r2SCAN+rVV10 predicts that CaCo2SiSn [I4mm] has an electronic density of states near the Fermi level (within about 0.2 eV) of 0.370 states/eV per atom.
PBEsol predicts that magnesium metasilicate [R3c, #161] has a lowest optical phonon frequency at Γ (imaginary shown as negative) of 271.6 1/cm, an average high-frequency dielectric constant of 3.352, a lattice thermal conductivity at 300 K, averaged over x, y and z of 20.09 W/mK, a κL perpendicular to c at 300 K of 20.40 W/mK, a lattice contribution to the c-axis thermal conductivity at 300 K of 19.49 W/mK and a direction-averaged lattice contribution to the thermal conductivity at 300 K with every element isotopically pure of 20.41 W/mK. Experiment gives MgSiO3 (Pbca) an electronic permittivity of 2.66 (along c, 60 K, polarised infrared reflectance). Experiment gives MgSiO3 (enstatite, Pbca) a thermal conductivity of 4.47 W/(m K) (293 K) and a thermal conductivity of 4.34 W/(m K) (293 K).
r2SCAN+SOC gives V5MoSi2 [P-4m2] (remark: doubtful: the average over energy may be far from the value at the Fermi level itself, and can even change the other way) an electronic density of states near the Fermi level (within about 0.2 eV) of 1.157 states/eV per atom.
vdW-DF-cx predicts that ordered Mg0.5Zn0.5S [I-42d, #122] has a calculated smallest valence-to-conduction band gap at the same k-point of 2.771 eV.
r2SCAN gives KHSe [R3m] a Debye characteristic temperature from elastic data of 174.1 K.
r2SCAN0 gives zinc-blende boron monoarsenide a calculated bandgap of 2.6 eV. Experimentally, BAs (F-43m) has a band gap of 1.82 eV (cubic (zinc blende), single crystal, 300 K, UV-visible absorption).
SevenNet-0 (machine-learned potential) gives ordered Sr0.25Ca0.75O2 [P2, #3] a Voigt–Reuss–Hill shear modulus of 36.09 GPa, a modulus of elasticity (Hill average) of 94.92 GPa, a highest Gamma-point phonon wavenumber of the calculated cell of 855.5 1/cm, an enthalpy of mixing ΔH_mix from the C2/c end members SrO2 and CaO2 of 8.545 meV per atom, a Poisson's ratio νH in the Hill approximation of 0.315 and a longitudinal wave velocity of the polycrystalline aggregate of 6.255 km s⁻¹.
HSE06 gives K2Cu2SeS [C2/m, #12] a D_calc of 3.749 g/cc, a mean nearest-neighbour (NN) spacing of 2.657 Å, a cell parameter a of 20.50 Å, a cell parameter along the b axis of 4.099 Å, a cell length c of 7.111 Å and a conventional unit-cell parameter β of 110.3 degrees.